{"compound": "SrCaMg4Sb4", "space_group": "P2/m", "method": "PET-OMat-S (machine-learned potential)", "polycrystalline shear modulus in the Voigt-Reuss-Hill approximation [GPa]": 24.62, "E_VRH [GPa]": 60.81, "polycrystalline Poisson's ratio ν (Hill average)": 0.235, "longitudinal wave velocity of the polycrystalline aggregate [km s⁻¹]": 4.236, "shear sound speed (polycrystalline) [km s⁻¹]": 2.493, "Debye temperature derived from elastic moduli [K]": 265.2}
{"compound": "alpha-Ti", "space_group": "P63/mmc", "method": "revPBE", "remark": "without LO-TO splitting", "top zone-centre optical mode [1/cm]": 172}
{"compound": "Cd2CaP2", "space_group": "P-3m1", "method": "MACE-MPA-0 (machine-learned potential)", "average volume per atom [Å³ per atom]": 23.0, "experiment": "volume = 22.28 Å³/atom (diffraction)"}
{"compound": "Sc2AuAgO4", "space_group": "P-6m2", "method": "GGA-PBEsol", "remark": "without LO-TO splitting", "top zone-centre optical mode [1/cm]": 681}
{"compound": "W5Hf3N8", "space_group": "Pmm2", "method": "WC", "theoretical band-gap energy [eV]": 0.00}
{"compound": "ordered Hf0.5Ti0.5Si", "space_group": "P21/m", "system": "-0.8% axial strain in the [001] direction", "method": "GGA-PBEsol", "theoretical band-gap energy [eV]": 0.00}
{"compound": "ordered Si0.375Ge0.625", "space_group": "Pmm2", "method": "GGA-PBEsol", "average volume per atom [Å³ per atom]": 21.8}
{"compound": "NiZnO2", "space_group": "C2/m", "method": "SevenNet-l3i5 (machine-learned potential)", "remark": "not the ground state", "average volume per atom [Å³ per atom]": 9.8}